DFT results

| Formula | Symmetry | System | Theory | Theoretical E_g^dir [eV] | experimental value |
|---|---|---|---|---|---|
| AlInN2 | R3m | (11-20) surface, 8.2 Å film | HSE06@PBE | 1.963 | Al0.5In0.5N (alloy, wurtzite, P63mc): optical gap = 2.56 eV (film, sputtered on sapphire, degenerate n-type 10^20-10^21 cm-3, Burstein-Moss shifted) |
| 3C-carborundum(110) | F-43m | 13.9 Å film, hydrogen-capped | HSE06 | 2.691 | bulk SiC (3C, F-43m): smallest direct gap = 6.0 eV (298 K) |
| VTaO5 | P2_1/m | - | PBE | 1.759 | - |
| TiS2 | Pca21 | (110) surface, 12.7 Å film | r2SCAN | 0.760 | - |
| ordered Ge0.25Si0.75(100) | Fmm2 | 9.7 Å film, hydrogen-capped | LDA | 1.068 | - |
| NaH | Fm-3m | (110) surface, 10.2 Å film | HSE06 | 4.350 | - |
| In2NP(11-20) | P3m1 | 7.8 Å film | HSE03 | 1.069 | - |
| magnesium metagermanate ilmenite(11-20) | - | 9.8 Å film | HSE06@PBE | 4.525 | bulk MgGeO3 (Pbca): optical gap = 5.68 eV (polycrystal, 295 K, diffuse reflectance) |